{"compound": "InS", "system": "two-dimensional crystal, bilayer, 180° twist, S above a hollow site", "method": "PBE+D3(BJ)", "calculated direct band gap [eV]": 1.376}
{"compound": "face-centered cubic Pt", "method": "GGA-PBE", "volume [Å3/atom]": 15.6, "experimental value": "volume 15.08 Å³/atom (diffraction)"}